Computed values

* monoclinic Al₄N₃F₃ (space group #5), (001) biaxial strain, ε = -1%: PBE a-axis length 9.382 Å, lattice parameter b 4.590 Å, c 5.261 Å, theoretical density 3.493 g/cm^3, average nearest-neighbor distance ⟨dNN⟩ 1.881 Å, shortest bond length from Al to its first coordination sphere 1.845 Å
* orthorhombic VMn₃O₆ (space group #65): PBE+U theoretical lowest unoccupied minus highest occupied band energy on the Brillouin-zone sampling grid (can exceed the band gap, 0 if smaller than 0.1 eV) 0.00 eV
* tetragonal Fe₂Ni (space group #139): PBEsol a-axis length 2.438 Å, c 10.96 Å, theoretical density 8.689 g/cm^3, average nearest-neighbor distance ⟨dNN⟩ 2.438 Å
* monoclinic Na₂Be₂O₃ (space group #14): r²SCAN (remark: without LO-TO splitting) highest-frequency Γ mode without LO–TO splitting 840 cm^-1
* orthorhombic ordered Cd₀.₂₅Zn₀.₅Hg₀.₂₅Se₀.₅Te₀.₅ (space group #35), [010], [100] shear strain component = +6.75%: Stillinger-Weber (force field) total energy per atom referenced to zero strain 7.693 meV/atom, shearing stress 1.298 GPa
* monoclinic AlInGa₄P₄As₂ (space group #8): PBEsol shortest bond length from Al to its first coordination sphere 2.392 Å, largest Al–ligand distance in the first coordination shell 2.437 Å
* CdSnO3 (space group Cm): PBE a-axis length 14.34 Å, lattice parameter b 3.263 Å, c 5.608 Å, theoretical density 7.066 g/cm^3, average nearest-neighbor distance ⟨dNN⟩ 2.110 Å, interaxial angle β in the conventional cell 90.72 degrees [measured: CdSnO3 (perovskite type, Pnma): density = 7.615 g/cm³ (X-ray cell volume)]
* rhombohedral ordered AlP₀.₅As₀.₅ (space group #160), +1.5% [0001] uniaxial strain: r²SCAN theoretical energy band gap 1.69 eV
* monoclinic hafnia, (001) biaxial strain, ε = -1.5%: MACE-MPA-0 (machine-learned potential) volume 11.6 Å³ per atom [measured: unstrained HfO2 (P21/c): volume = 11.53 Å³/atom (diffraction)]
* beta-germanium nitride (space group #176): PET-MAD-S 1.6+D3(BJ) (machine-learned potential) volume 12.2 Å³ per atom
* MgCdZn8O10 (space group P3m1), -1% uniaxial strain along [1-100]: PBEsol (remark: doubtful: the gap is so narrow that the bands may be inverted) electron effective mass m* 0.15 m_0
* tetragonal ordered Sr₀.₅Ca₀.₅TiO₃ (space group #121), [100], [001] shear strain component = +4.5%: vdW-DF2 electron effective mass m* 0.87 m_0
* NiSe (space group R3m): rev-vdW-DF2 heat of formation -0.31 eV/atom [measured: NiSe (phase not stated): formation enthalpy = -14.1 kcal/mol, or -0.306 eV/atom (298 K)]
* tetragonal Li₂Au (space group #140): LDA a-axis length 6.117 Å, c 5.354 Å, theoretical density 6.991 g/cm^3, average nearest-neighbor distance ⟨dNN⟩ 2.631 Å
* rhombohedral scandium aluminate (space group #167), pressurized to 20 GPa: PBEsol theoretical energy band gap 4.11 eV
* tetragonal Pb₃HfTi₂O₉ (space group #99): PBEsol theoretical energy band gap 1.59 eV
* double perovskite Cs2NaScCl6 (space group Fm-3m): optB88-vdW (remark: doubtful) electron effective mass m* 3.86 m_0
* α-sodium hydroxide (space group #63), (001) biaxial strain, ε = +4.5%: PBEsol volume 11.2 Å³ per atom [measured: unstrained NaOH (P21/m): volume = 10.98 Å³/atom (diffraction)]
* rhombohedral ordered Mg₀.₈Cd₀.₂Se (space group #160): PBE heat of formation -1.13 eV/atom
* tetragonal Cu₆InSn (space group #123), keeping the Ag₆InSn lattice: PBEsol (remark: doubtful) density of electronic states g(E) within roughly 0.2 eV on either side of the Fermi level 0.392 states/eV per atom
* BaTeF6 (space group Fdd2), +1% uniaxial strain along [010]: PBEsol (remark: doubtful) hole conductivity effective mass (directional harmonic mean) 4.661 m_0
* tetragonal potassium tetrafluorogallate (space group #140), keeping the KAuF₄ lattice: HSE06@PBE theoretical minimum direct band gap 6.723 eV
* Cs2HgS2 (space group Pbam): PBE electron effective mass m* 0.53 m_0
* zinc-blende indium antimonide (space group #216), under biaxial strain of +3% in the (001) plane, other dimensions fixed: PBEsol (remark: doubtful: differences from other cells or methods may come from unequal k-meshes, smearings or other settings; without LO-TO splitting) highest-frequency Γ mode without LO–TO splitting 160 cm^-1 [measured: unstrained InSb (zincblende, F-43m): highest zone-centre phonon = 179.6 cm⁻¹ (300 K, polarized micro-Raman)]